First-principles data

Task: estimate the revPBE result for an ultrathin sheet of ReSSe.
Answer: lowest q = 0 optical phonon frequency ν_opt (minus sign if imaginary) 150.0 1/cm

Q: What does PET-MAD-S 1.6+D3(BJ) (machine-learned potential) give for BeGeS3 (R3m) (-2.4% biaxial strain in the (0001) plane, other dimensions held)?
A: The energy relative to the unstrained structure is 18.11 meV atom⁻¹ and the average in-plane normal stress (+ tensile, − compressive) is -6.674 GPa.

Q: What does GGA-PBEsol give for AuPtTi₂ (P4/mmm, tetragonal) (using the Ti₂PtCu cell parameters)?
A: The average distance from each atom to its closest neighbor is 2.656 Å and the average nearest-neighbor distance at the 14-coordinate Au site is 2.870 Å.

Task: estimate the rigid-ion Morse (force field) result for tetragonal GeO₂ ([001] axis strained uniaxially by -1.5%).
Answer: energy relative to the unstrained structure 3.216 meV atom⁻¹ and axial stress under uniaxial loading (tensile positive) -7.388 GPa

Q: What does DFT-LDA give for Hf2SnSiO8 (I-4m2) (+1% biaxial strain in the (001) plane)?
A: The V/N is 11.7 Å3/atom.

Task: estimate the PBE+D3(BJ) result for AgBiO₂ (P4mm, tetragonal).
Answer: formation energy -0.60 eV/atom

Q: What does PBE+D3(BJ) give for Mg2Sb2Te5 (P-3m1)?
A: The density is 5.962 g/cm3, the average distance from each atom to its closest neighbor is 2.954 Å, the a-axis lattice constant is 4.229 Å, the lattice parameter c is 16.73 Å and the average nearest-neighbor distance at the 6-coordinate Mg site is 2.947 Å.

Q: What does AM05 give for SnSi7 (P-43m) (+0.5% biaxial strain in the (001) plane)?
A: The energy relative to the unstrained structure is 0.471 meV atom⁻¹ and the average in-plane normal stress (+ tensile, − compressive) is 0.723 GPa.

Q: What does r2SCAN meta-GGA give for Al₂GaLuO₆ (R3, rhombohedral)?
A: The formation energy is -3.11 eV/atom.

Q: What does GFN1-xTB (tight binding) give for 4H-Ge (P63/mmc) (-3% biaxial strain in the (0001) plane) (remark: without LO-TO splitting)?
A: The highest-frequency Γ mode without LO–TO splitting is 251 1/cm.
In the lab, unstrained Ge (diamond, Fd-3m) shows a highest zone-centre phonon of 300.7 cm⁻¹ (single crystal, 298 K, Raman scattering).

Q: What does MEAM (force field) give for Al₃Co (P4/mmm, tetragonal) ((001) biaxial strain, ε = +0.8%)?
A: The V/N is 14.2 Å3/atom.

Task: estimate the GGA-PBE result for wurtzite BP (P63mc) (+1% biaxial strain in the (0001) plane).
Answer: lowest q = 0 optical phonon frequency ν_opt (minus sign if imaginary) 214.2 1/cm

Task: estimate the GGA-PBE result for BiO₄Sc (I-4, tetragonal) (remark: doubtful).
Answer: CBM effective mass 2.74 mₑ

Q: What does r2SCAN meta-GGA give for ordered K₀.₄Na₀.₆Cl (I4/mmm, tetragonal)?
A: The static εr is 8.1.

Q: What does rev-vdW-DF2 give for rock-salt VC (Fm-3m) (-2% biaxial strain in the (001) plane) (remark: without LO-TO splitting)?
A: The highest-frequency Γ mode without LO–TO splitting is 620 1/cm.

Q: What does WC give for NbW₃ (Cmmm, orthorhombic)?
A: The N(E) within ~0.2 eV of EF is 0.407 states/eV per atom and the average band velocity magnitude at EF is 7.541 10⁵ m/s.

Task: estimate the r²SCAN+rVV10 result for ordered W₀.₇₅Mo₀.₂₅Se₂ (P-6m2, hexagonal) (using the W₃MoS₈ cell parameters).
Answer: CBM effective mass 0.38 mₑ

Task: estimate the PET-OMAD-S (machine-learned potential) result for Ge₃N₈Zr₃ (R3, rhombohedral).
Answer: V/N 12.4 Å3/atom

Q: What does revPBE give for MgN₂Sn (P-4m2, tetragonal) (remark: doubtful: it includes the strain energy of another functional's geometry)?
A: The formation energy is -0.19 eV/atom.

Task: estimate the GGA-PBE result for an ultrathin sheet of HfS₂.
Answer: conduction band minimum below the vacuum level 5.11 eV

Q: What does LAK give for MnNi₂ (I4/mmm, tetragonal) (remark: not the ground state; doubtful: it includes the strain energy of another functional's geometry)?
A: The formation energy is 0.16 eV/atom.

Q: What does AM05 give for vacancy-ordered double perovskite Cl₆Cs₂Sn ((001) biaxial strain, ε = +0.75%)?
A: The V/N is 34.1 Å3/atom.
In experiments on unstrained Cl6Cs2Sn (Fm-3m), the volume is 30.97 Å³/atom (diffraction).

Task: estimate the GGA-PBE result for TiW (Cmmm, orthorhombic) ((010) biaxial strain, ε = +1.6%).
Answer: N(E) within ~0.2 eV of EF 1.456 states/eV per atom, average band velocity magnitude at EF 3.831 10⁵ m/s, energy relative to the unstrained structure 7.099 meV atom⁻¹ and average in-plane normal stress (+ tensile, − compressive) 4.605 GPa

Task: estimate the GGA-PBE result for PtNi3Si4 (P21).
Answer: a-axis lattice constant 5.327 Å, unit-cell edge length b 5.766 Å, lattice parameter c 6.802 Å, density 7.686 g/cm3, average distance from each atom to its closest neighbor 2.322 Å and conventional unit cell angle β 90.22 °